1. ZrCo2P2 [P-3m1], +1% uniaxial strain along [11-20]: DFT (r2SCAN) density of states within about 0.2 eV of the Fermi level 0.812 states/eV per atom, energy relative to the unstrained cell 0.875 meV/atom, uniaxial stress, positive in tension 2.027 GPa
2. Zr2CS MAX phase [P63/mmc]: mBEEF density of states within about 0.2 eV of the Fermi level 0.215 states/eV per atom
3. orthorhombic Sn4Pd [Ccce, No. 68], in the unit cell of AuSn4: DFT (r2SCAN) density of states within about 0.2 eV of the Fermi level 0.374 states/eV per atom
4. Sr2Mn3As2O2 [I-4m2]: PBEsol+U density of states within about 0.2 eV of the Fermi level 0.154 states/eV per atom, spin polarisation near the Fermi level -8.36 %, largest spin moment on one atom 4.507 μB [measured: Sr2Mn3As2O2 (I4/mmm): ordered moment 3.5 μB (for Mn, 4 K, neutron powder diffraction)]